First-principles data

crystal & space group & case & theory & calculated band gap [eV] & lab value \\
\hline
In3Ga2Sb5 & I-4m2 & - & r2SCANh & 0.42 & - \\
SrRuHgH6 & R3m & - & PBE0 & 4.00 & - \\
CdNaP & #187 & - & DFT-HSE06 & 0.60 & - \\
Ti3S4Te2 & #156 & same cell size and shape as Zr3S4Te2 & DFT-r2SCAN & 0.00 & - \\
Cu2SrO2 & #141 & under uniaxial strain of -2% in the [001] direction & HSE03 & 2.99 & Cu2SrO2 (I41/amd): band gap = 3.2 eV (p-type) \\
WPd3 & I4/mmm & +1% uniaxial strain along [110] & DFT-HSE06 & 0.00 & - \\
BiSb3STe5 & #6 & under uniaxial strain of -1.2% in the [001] direction & HSE06+D3(BJ) & 0.45 & - \\
tin(II) chloride & #12 & - & DFT-HSE06 & 2.80 & SnCl2 (Pnma): band gap = 3.9 eV \\
MnFeSe2 & P-4m2 & - & vdW-DF-cx & 0.00 & - \\
TiSi3O8 & #10 & - & DFT-PBEsol & 1.16 & - \\
CsLiTeBr6 & P312 & - & GW (G0W0@HSE06) & 4.59 & - \\
SnVZr & #129 & - & HSE12s & 0.00 & - \\
In2Ga2BAs5 & I-4m2 & +4.5% uniaxial strain along [110] & DFT-HSE06 & 0.35 & - \\
K2CdSiO4 & I-4 & - & DFT-HSE06 & 4.40 & - \\
Ba2ZrSnO6 & Fm-3m & at 6 GPa & TASK & 5.85 & BaZr0.5Sn0.5O3 (alloy, Pm-3m) at ambient pressure: band gap = 4.2 eV (UV-vis diffuse reflectance at room temperature) \\
TiWN & Imma & - & DFT-r2SCAN & 0.00 & - \\
MgHgS2 & R-3m & at 2 GPa & DFT-PBEsol & 1.38 & - \\
AlTa6Si & #200 & - & DFT-HSE06 & 0.00 & - \\
CdCoNiPb & F-43m & on the lattice of CdRhNiPb & DFT-r2SCAN & 0.00 & - \\
ferroelectric LiTaO3 & R3c & - & TASK & 4.94 & band gap = 4.5 eV (UV absorption edge) \\
VKCl6 & #216 & - & vdW-DF3-opt1 & 0.60 & - \\
HfAlC2 & P4/mmm & +2.4% uniaxial strain along [001], other dimensions held & vdW-DF-cx & 0.00 & - \\
Mo2SnC & P-6m2 & - & DFT-HSE06 & 0.00 & - \\
CaCd2Zn2Te5 & Imm2 & - & HISS & 2.22 & - \\